PET-OMat-S (machine-learned potential) predicts that MnFeNi2 in Cmmm has a shear modulus (Hill average) of 55.49 GPa, a Young's modulus (Hill average) of 139.6 GPa, a Poisson's ratio (Hill average) of 0.258, a longitudinal speed of sound in a polycrystal of 4.552 km/s, a transverse speed of sound in a polycrystal of 2.601 km/s and an elastic Debye temperature of 380.7 K.
PBE predicts that tetragonal Li3PS4 in I-42m, #121 (remark: without LO-TO splitting) has a top optical phonon of 518 cm-1.
PBEsol predicts that hexagonal TiNbN2 in P-6m2, #187 (external pressure of 4 GPa) has a volume of 9.8 Å³/atom.
PBEsol gives KInSn in F-43m a volume of 32.7 Å³/atom.
r2SCAN predicts that Zn5S4Te in I-4m2 has a mean electron mass of 0.19 m_e.
GW (G0W0@PBE) gives orthorhombic RuAsP in Pmn21, #31 a calculated smallest direct gap of 1.197 eV.
r2SCAN+SOC gives orthorhombic Ta2CSi in Pmmn, #59 a density of states within about 0.2 eV of the Fermi level of 0.456 states/eV per atom.
PBE predicts that orthorhombic PbSnO3 in Amm2, #38 ((010) plane strained biaxially by +2.25%) has a longest distance from Pb to its first shell of neighbours of 2.671 Å and a strain normal to the (010) plane of -1.459 %.
PBE+U predicts that orthorhombic Ca4Cr2O7 in Cmce, #64 has an energy of formation of -2.87 eV/atom.
PBEsol gives monoclinic Cd2Sn2S3Se in Cm, #8 an energy of formation of -0.48 eV/atom.
PET-OMAD-S (machine-learned potential) gives tetragonal NbP in I41md, #109 (remark: without LO-TO splitting) a top optical phonon of 373 cm-1. When it is measured, the highest zone-centre phonon is 389.2 cm⁻¹ (non-centrosymmetric body-centred tetragonal (NbAs type), single crystal, 300 K, polarized micro-Raman).
PBEsol gives rhombohedral MgCd2ZnO4 in R3m, #160 (remark: doubtful: the gap is so narrow that the bands may be inverted) a mean electron mass of 0.08 m_e.